Task: estimate the PBE result for Ga₂Ni₃Sn₂ (space group C2/m).
Answer: volume 17 Å³ per atom

Task: estimate the PBE+D3(BJ) result for ordered In₀.₅Ga₀.₅Te (space group P6₃mc).
Answer: volume 33 Å³ per atom

Task: estimate the PBEsol result for monoclinic HfO₂.
Answer: volume 11 Å³ per atom
Experimentally, it has a volume of 11.53 Å³/atom (diffraction).

Q: What does r²SCAN give for AsLi₄P₃Zn₄ (space group P-43m)?
A: The volume is 16 Å³ per atom.

Task: estimate the PET-OMat-S (machine-learned potential) result for Hf2NbN3 (space group Immm).
Answer: volume 11 Å³ per atom

Task: estimate the PBEsol result for ordered GaP₀.₅As₀.₅ (space group Pmn2₁).
Answer: volume 21 Å³ per atom

Task: estimate the SevenNet-0 (machine-learned potential) result for O₈Ti₃Zn₂ (space group R-3m).
Answer: volume 12 Å³ per atom

Task: estimate the PBE+D3(BJ) result for BiSbTe3 (space group P2/m).
Answer: volume 33 Å³ per atom

Task: estimate the MACE-MPA-0 (machine-learned potential) result for S₄SnTi (space group Imma).
Answer: volume 22 Å³ per atom

Q: What does PBEsol give for Zn6S4TeSe (space group R3)?
A: The volume is 21 Å³ per atom.

Q: What does LDA give for S₂Se (space group C2) (remark: doubtful: it relaxed to a cell whose proportions differ from the given one's by over 8%)?
A: The volume is 21 Å³ per atom.

Q: What does SevenNet-l3i5+D3(BJ) (machine-learned potential) give for α-Ga₂O₃?
A: The volume is 10 Å³ per atom.
Experiment gives Ga2O3 (C2/m) a volume of 10.44 Å³/atom (273 K, diffraction).

Task: estimate the r²SCAN result for Ag₂BiLi₄Sb (space group P-4m2).
Answer: volume 19 Å³ per atom

Q: What does PET-OMAD-S (machine-learned potential) give for B20 NiSi (space group P213)?
A: The volume is 11 Å³ per atom.
Measurements on NiSi (Pnma) find a volume of 12.09 Å³/atom (diffraction).

Q: What does r²SCAN give for LiNa₃O₁₂Ta₄ (space group R32)?
A: The volume is 12 Å³ per atom.

Q: What does PET-OMat-S+D3(BJ) (machine-learned potential) give for N₂SiZn (space group R3m)?
A: The volume is 10 Å³ per atom.

Q: What does PBEsol give for Ni₂Sc₂Sn (space group P4/mbm)?
A: The volume is 16 Å³ per atom.
In the lab, it shows a volume of 17.00 Å³/atom (diffraction).

Q: What does MACE-MPA-0 (machine-learned potential) give for CuNi₂Zn₃ (space group P4/mmm)?
A: The volume is 12 Å³ per atom.

Task: estimate the PET-OMat-S (machine-learned potential) result for alpha-NaFeO2-type BiKS₂.
Answer: volume 28 Å³ per atom
In experiments on BiKS2 (R-3m), the volume is 27.18 Å³/atom (293 K, diffraction).

Task: estimate the PET-MAD-S 1.6 (machine-learned potential) result for zinc blende GaSb.
Answer: volume 29 Å³ per atom

Task: estimate the PBEsol result for ordered Ta₁.₅Nb₀.₅O₅ (space group Cm).
Answer: volume 14 Å³ per atom

Task: estimate the PET-MAD-S 1.6 (machine-learned potential) result for L1₂-ordered AgPd₃.
Answer: volume 16 Å³ per atom

Q: What does PBE+D3 give for bcc Li?
A: The volume is 19 Å³ per atom.
Experimentally, Li (Im-3m) has a volume of 21.63 Å³/atom (293 K, diffraction).

Task: estimate the PET-OMAD-S (machine-learned potential) result for As₃Ca (space group C2/m).
Answer: volume 22 Å³ per atom
In the lab, As3Ca (P-1) shows a volume of 22.86 Å³/atom (diffraction).

Q: What does PBE give for AgSe₃ (space group Im-3m)?
A: The volume is 22 Å³ per atom.

Q: What does PET-MAD-S 1.6+D3(BJ) (machine-learned potential) give for MoSSe (space group P-3m1)?
A: The volume is 19 Å³ per atom.

Task: estimate the SevenNet-0 (machine-learned potential) result for cubic BaO₃Pb.
Answer: volume 17 Å³ per atom
In the lab, BaO3Pb (C2/m) shows a volume of 15.47 Å³/atom (diffraction).

Q: What does PBE give for AuCsN₂Zr (space group P-4m2)?
A: The volume is 23 Å³ per atom.

Task: estimate the non-SCC DFTB (tight binding) result for alpha-cristobalite O₂Si.
Answer: volume 14 Å³ per atom
Measurements on O2Si (P41212) find a volume of 14.36 Å³/atom (301 K, diffraction).

Q: What does PET-OMat-S (machine-learned potential) give for wüstite (FeO)?
A: The volume is 11 Å³ per atom.
In the lab, it shows a volume of 10.12 Å³/atom (298 K, diffraction).

Task: estimate the r²SCAN result for SnSi2Ge2 (space group Cm).
Answer: volume 24 Å³ per atom

Q: What does PBEsol give for C₂KLaO₆ (space group Cm)?
A: The volume is 13 Å³ per atom.